Hf3GeN2 [P63/mmc], neutral Hf vacancy (6-fold site), 48-atom cell
functional: r2SCAN
mean outward shift of the defect site's first shell of neighbours: 0.112 Å
largest shift of a host atom: 0.112 Å

Ba2AlTe4 [P21/m]
functional: AM05
remark: doubtful: the k-points may have missed a band edge, or a crossing of bands
density of states within about 0.4 eV of the Fermi level: 0.049 states/eV per atom

Fe4RhPt [F-43m], neutral Fe_Pt center, 24-atom cell
functional: PBEsol
density of states within about 0.4 eV of the Fermi level: 1.179 states/eV per atom
spin polarisation near the Fermi level: 20.26 %
net spin moment of the cell: 40.06 μB
largest spin moment on one atom: 2.934 μB

phosphorus (P) [P-3m1], 2D form, 1 layer
functional: HSEsol
theoretical smallest direct gap: 2.964 eV
observed: P (puckered black phosphorus monolayer, Cmce): band gap 2.2 eV (monolayer)

Pt2Al(100) slab [Pnma], 5.4 Å film
functional: HSE06
remark: doubtful: it includes the strain energy of another functional's geometry
surface energy: 1.92 J/m²

PtPd4Ni4 [I4/mmm]
functional: HSE06
theoretical band gap: 0.00 eV

bismuth-I, Y_Bi center, 1 in 32
functional: r2SCAN
lattice constant a: 4.537 Å
lattice constant c: 12.09 Å
mean distance from the doped site to its 6 nearest neighbours: 3.275 Å
change in volume per atom: -2.363 %

TaWMoSe6 [Cm], 2D form, 1 layer
functional: r2SCAN+D3(BJ)
cleavage energy: 0.49 J/m²

HfGeO4 [I41/a], (101) surface, 4.4 Å film
functional: r2SCAN+rVV10
theoretical band gap: 4.11 eV

Ca2Pt3ZnSi4 [P-4m2]
functional: HSEsol
density of states within about 0.4 eV of the Fermi level: 0.311 states/eV per atom

Ag3In(100) slab [Pmmn], 9.4 Å film
functional: r2SCAN
work function: 4.43 eV

Ag3SI [R3], Br substituting for I, 1 in 9
functional: r2SCAN
substitution energy: -0.31 eV

IrRhGe4 [Fddd], As_Ge center, 1 in 16
functional: PBEsol
density of states within about 0.4 eV of the Fermi level: 0.374 states/eV per atom

Ca2ZnNAs [P2_1/m]
functional: PET-MAD-S 1.6 (machine-learned potential)
volume: 19.5 Å³ per atom

Ca2Sn4BiSb3 [Pm]
functional: PBEsol
density: 6.866 g/cm³
mean distance to the nearest neighbour: 3.214 Å
mean distance from Bi to its 12 nearest neighbours: 3.457 Å
mean distance from Sb to its 12 nearest neighbours: 3.431 Å

LaPd2Al4Si [P4/nmm]
functional: OFR2
density of states within about 0.4 eV of the Fermi level: 0.356 states/eV per atom

HfCoPt2(100) slab [I4/mmm], 5.8 Å film
functional: r2SCAN
density of states within about 0.2 eV of the Fermi level: 0.802 states/eV per atom
spin polarisation near the Fermi level: -20.56 %
largest spin moment on one atom: 1.963 μB

Mg2La8In [C2/m]
functional: r2SCAN
volume: 34.3 Å³ per atom

Zr3Ta3Al2C4 [P3m1], neutral V_C center (site 4 of 4), 36-atom cell
functional: PBEsol
density of states within about 0.4 eV of the Fermi level: 0.371 states/eV per atom

Ti3Mo2Co [P4/mmm]
functional: PBEsol
volume: 14.4 Å³ per atom

Zn2SiF8(010) slab [C2/m], 9.7 Å film
functional: PBEsol
surface energy: 0.45 J/m²

InAlP2 [I-42d], Ge substituting for In, 1 in 8
functional: HSE06
theoretical widest gap near the Fermi level: 1.376 eV
theoretical gap between filled and empty levels: 0.000 eV
observed: In0.5Al0.5P (zincblende random alloy, F-43m): smallest direct gap 2.6 eV (film, low-temperature optical absorption)

Hf2ZrS4Se2 [P3m1], I_Se center (next to 3 Hf), 1 in 8
functional: DD-r2SCANH
remark: doubtful
net spin moment of the cell: 0.500 μB
largest spin moment on one atom: 0.065 μB

skutterudite iridium triarsenide, Ni_Ir center, 1 in 8
functional: HSE06
remark: doubtful: it includes the strain energy of another functional's geometry
substitution energy: 2.16 eV

K2PdH6 [Fm-3m]
functional: SCAN+rVV10
formation energy: -0.33 eV per atom

Hf3Zr3GaSb2 [P-62m]
functional: r2SCAN
elastic constant C33: 162.4 GPa
elastic constant C44: 76.37 GPa
Poisson's ratio (Hill average): 0.272
longitudinal speed of sound in a polycrystal: 4.689 km/s
transverse speed of sound in a polycrystal: 2.625 km/s
elastic Debye temperature: 312.8 K

La2Fe2Al2C(010) slab [C2/m], 6.3 Å film
functional: LDA
work function: 3.79 eV

MgAg2Cu [I4/mmm]
functional: HSE06
density of states within about 0.2 eV of the Fermi level: 0.242 states/eV per atom
mean Fermi velocity: 14.66 10⁵ m/s

Ag2Cu5(100) slab [I4/mmm], 5.5 Å film
functional: HSE06
density of states within about 0.2 eV of the Fermi level: 0.294 states/eV per atom

Si4Sn3Ge [P-43m]
functional: PBEsol
density of states within about 0.4 eV of the Fermi level: 0.038 states/eV per atom

Sr2Sn, (001) film, about 10 Å thick, with Eu for the outermost Sr
functional: PBEsol
ionization energy: 2.66 eV

TaWMo2N4 [C2], neutral V_Mo center (site 2 of 2), 24-atom cell
functional: r2SCAN
mean outward shift of the defect site's first shell of neighbours: 0.062 Å
largest shift of a host atom: 0.099 Å